Computed values

Formula  Symmetry  System  Theory  Remark  Result  experiment
Hf3S4Se2  -  two-dimensional structure, in-plane strain: -0.75%, biaxial  DFT-PBE  -  ionization energy 5.89 eV  -
Ni2PtFe3  C2/m  -  EAM (force field)  -  volume 11.5 Å³/atom  -
Al3InSc2N6  Cm  -1.5% (001) biaxial strain  DFT-r2SCAN  -  mean electron mass 0.59 m_e  -
PbSi4C7  P-6  -  GFN1-xTB (tight binding)  -  volume 14.6 Å³/atom  -
ordered Si0.5Ge0.5C7  Imm2  +1.5% (100) biaxial strain  DFT-PBE  -  volume 7.3 Å³/atom  -
ordered Hf0.5Ti0.5N  Pmmn  -1% (001) biaxial strain  DFT-PBEsol  -  density of states within about 0.2 eV of the Fermi level 0.364 states/eV per atom  -
Hf2Au  I4/mmm  +0.75% biaxial strain in the (001) plane  PET-MAD-S 1.6 (machine-learned potential)  -  volume 20.3 Å³/atom  unstrained Hf2Au (I4/mmm): volume 20.19 Å³/atom (diffraction)
ordered K0.5Na0.5Co2Se2  C2/m  -1.5% (001) biaxial strain  DFT-PBE  -  volume 18.8 Å³/atom  -
Zn3GeO4  Cm  cell parameters taken from Sn3GeO4  r²SCAN+rVV10  doubtful: the gap is so narrow that the bands may be crossed or inverted  theoretical smallest direct gap 1.837 eV  -
PtZrS4  P2/c  external pressure of 2 GPa  HSE06@PBE  -  theoretical band gap 1.27 eV  -
GaIn2N2Sb  P3m1  -  WC  doubtful  density of states within about 0.2 eV of the Fermi level 0.223 states/eV per atom  -
PtAs2  C2/c  -  DFT-PBE  -  elastic Debye temperature 274.9 K  PtAs2 (Pa-3): Debye temperature 325 K (approximate)